GGA-PBEsol run on CuAl2O4 [Fd-3m] finished: volume = 9.4 Å³ per atom [lab value: volume 9.40 Å³/atom (diffraction)]
vdW-DF-cx run on Fe2CoPd [P4/mmm, no. 123], ε_biax = -4.5% in the (001) plane, all other strains zero finished: net moment = 1.81 μB per atom
GGA-PBEsol run on YSc2In2N5 [Imm2, no. 44], (001) plane strained biaxially by -0.8% finished: lattice constant a = 3.252 Å, lattice constant b = 4.611 Å, lattice constant c = 16.29 Å, density = 6.505 g/cm³, mean distance to the nearest neighbour = 2.260 Å, shortest distance from In to its first shell of neighbours = 2.293 Å
LDA run on LiLaTi2O6 [Pmm2] (remark: doubtful) finished: mean electron mass = 0.79 electron masses
GGA-PBEsol run on Ca2HfRuO6 [C2/m, no. 12], at the lattice parameters of Sr2HfRuO6 finished: net moment = 0.20 μB per atom
GGA-PBEsol run on Sc5InN6 [C2/m, no. 12], (100) plane strained biaxially by +1% finished: volume = 11.5 Å³ per atom
GGA-PBE run on In2Al8P5Sb5 [Cm, no. 8] finished: mean electron mass = 0.13 electron masses
PBE+D3(BJ) run on Pd3Bi2AlCl2 [I-4m2, no. 119] finished: density of states within about 0.2 eV of the Fermi level = 0.318 states/eV per atom
LDA run on ordered GeS0.25Se0.75 [Pm, no. 6], uniaxial [100] strain of +2.4% finished: calculated band gap = 0.62 eV [lab value: GeS0.25Se0.75 (alloy, Pnma): band gap 1.27 eV (nanostructure, diffuse reflectance)]
r²SCAN run on ordered In0.2Ga0.8P [I-4, no. 82], at the lattice parameters of InGa4As5 finished: hole mass (harmonic mean over directions) = 0.161 m_e
GGA-PBEsol run on NaMg14V [P-6m2, no. 187], (0001) plane strained biaxially by +0.8% finished: strain normal to the (0001) plane = -0.398 %
vdW-DF2 run on MgAl2SnO6 [P-3m1, no. 164], (0001) plane strained biaxially by -1% finished: energy relative to the unstrained cell = 2.196 meV/atom, mean in-plane stress, positive in tension = -2.986 GPa
GGA-PBE run on YAl3O6 [C2/m, no. 12] finished: energy of formation = -3.03 eV per atom
GGA-PBE run on PbCdF4 [P4/mmm, no. 123], uniaxial [110] strain of +3% finished: lattice constant a = 4.072 Å, lattice constant c = 5.771 Å, density = 6.871 g/cm³, mean distance to the nearest neighbour = 2.457 Å, shortest distance from Cd to its first shell of neighbours = 2.436 Å, longest distance from Cd to its first shell of neighbours = 2.436 Å
r²SCAN run on MgZnAsCl [P3m1] (remark: doubtful: the cell's symmetry or starting geometry may have kept it from a lower structure) finished: lattice constant a = 4.345 Å, lattice constant c = 6.332 Å, density = 3.209 g/cm³, mean distance to the nearest neighbour = 2.431 Å, shortest distance from Zn to its first shell of neighbours = 2.289 Å, longest distance from Zn to its first shell of neighbours = 2.289 Å
GGA-PBEsol run on TiTaAl2 [P2/m, no. 10] finished: density of states within about 0.2 eV of the Fermi level = 0.900 states/eV per atom, mean Fermi velocity = 2.847 10⁵ m/s
PBE+D3 run on ordered Ge0.5Si0.5O2 [P21, no. 4], (100) plane strained biaxially by -3.6% finished: hole mass (harmonic mean over directions) = 2.442 m_e, energy relative to the unstrained cell = 7.135 meV/atom, mean in-plane stress, positive in tension = -2.508 GPa
GGA-PBE run on Ga7PAs6 [R3m, no. 160] finished: calculated band gap = 0.30 eV
PET-MAD-S 1.6 (machine-learned potential) run on Hg2As3I [C2/c, no. 15] finished: volume = 27.4 Å³ per atom
GGA-PBE run on K2CdSe2O6 [R-3m], +1% biaxial strain in the (0001) plane, other dimensions held (remark: without LO-TO splitting) finished: top optical phonon = 767 cm⁻¹
HSE06@PBE run on Ag2InGaS4 [I-4] finished: calculated band gap = 1.75 eV
r²SCAN run on ordered Hf0.5Zr0.5 [P-6m2, no. 187] finished: density of states within about 0.2 eV of the Fermi level = 0.758 states/eV per atom, mean Fermi velocity = 3.712 10⁵ m/s
HSE06@PBE run on ZnCdGaAl3O8 [R3m, no. 160], ε_biax = +1.5% in the (0001) plane, all other strains zero finished: calculated band gap = 4.38 eV
GGA-PBEsol run on L12 PaIr3, ε_biax = +2.4% in the (001) plane, all other strains zero finished: lowest optical phonon at the zone centre (negative if imaginary) = 114.7 cm⁻¹
PET-OMat-S+D3(BJ) (machine-learned potential) run on HgZnNCl [P3m1, no. 156] (remark: doubtful: the cell is unstable against strain in DFT) finished: elastic constant C11 = 68.20 GPa, elastic constant C12 = 87.38 GPa, elastic constant C13 = 11.64 GPa, elastic constant C33 = 55.91 GPa, elastic constant C44 = 2.22 GPa
HSE06@PBE run on GeSiN2O [Cm, no. 8], uniaxial [100] strain of -1.5% finished: calculated smallest direct gap = 4.954 eV
GGA-PBE run on B2 MoW [Pm-3m] (remark: doubtful) finished: mean Fermi velocity = 5.726 10⁵ m/s
GGA-PBE run on Li2MoF6 [P42/mnm, no. 136] finished: largest spin moment on one atom = 1.075 μB
GGA-PBEsol run on Al2PAs [R3m] finished: lowest optical phonon at the zone centre (negative if imaginary) = 85.18 cm⁻¹, mean electronic relative permittivity = 8.898, long-wavelength refractive index (mean over directions) = 2.983, birefringence (extraordinary less ordinary index) = 0.000
GGA-PBE run on MoCoP [Pnma, no. 62] finished: lattice constant a = 5.804 Å, lattice constant b = 3.731 Å, lattice constant c = 6.727 Å
GGA-PBE run on InGaAlP3 [P3m1, no. 156] finished: volume = 22.6 Å³ per atom
GGA-PBEsol run on BVSi2 [R3m, no. 160], at 2 GPa finished: volume = 12.1 Å³ per atom